Computed values

Task: estimate the r2SCAN meta-GGA result for Ba2Mn3CoAs4 [P4_2/nnm, tetragonal].
Answer: largest atom-resolved magnetic moment 3.88 μ_B, spontaneous magnetization 0.00 T and ferromagnetic stabilization energy relative to the lowest competing magnetic order -241.6 meV per magnetic atom

Task: estimate the r2SCAN meta-GGA result for AlV2S4 [I-4m2].
Answer: largest atom-resolved magnetic moment 1.96 μ_B, spontaneous magnetization 0.00 T and ferromagnetic stabilization energy relative to the lowest competing magnetic order -74 meV per magnetic atom

Q: What does HSE06 hybrid DFT give for U2O2Se [P-3m1]?
A: The largest atom-resolved magnetic moment is 2.20 μ_B and the spontaneous magnetization is 0.00 T.

Q: What does HSE06 hybrid DFT give for Ac4NiMn3O12 [R-3, rhombohedral]?
A: The largest atom-resolved magnetic moment is 3.96 μ_B and the spontaneous magnetization is 0.62 T.

Q: What does DFT (PBE) give for WFe2 [Fd-3m, cubic]?
A: The largest atom-resolved magnetic moment is 1.29 μ_B, the spontaneous magnetization is 0.76 T, the abs(P(EF)) is 10 % and the ferromagnetic stabilization energy relative to the lowest competing magnetic order is 20 meV per magnetic atom.

Task: estimate the r2SCAN meta-GGA result for Ti3Fe4Sb3 [P3m1] (remark: the magnetic order is undecided).
Answer: largest atom-resolved magnetic moment 1.75 μ_B, spontaneous magnetization 0.00 T, abs(P(EF)) 0.0 % and ferromagnetic stabilization energy relative to the lowest competing magnetic order -14 meV per magnetic atom

Q: What does r2SCAN+rVV10 give for ReBr2Cl2 [Fdd2, orthorhombic]?
A: The largest atom-resolved magnetic moment is 1.53 μ_B, the spontaneous magnetization is 0.00 T and the ferromagnetic stabilization energy relative to the lowest competing magnetic order is -48 meV per magnetic atom.

Task: estimate the r2SCAN+U result for iron(III) vanadate-I.
Answer: largest atom-resolved magnetic moment 3.99 μ_B, spontaneous magnetization 0.00 T and ferromagnetic stabilization energy relative to the lowest competing magnetic order -10 meV per magnetic atom
When it is measured, the ordered moment is 4.51 μB (for Fe, the largest of three sites, along the ellipse's major axis, at 2 K, by neutron diffraction).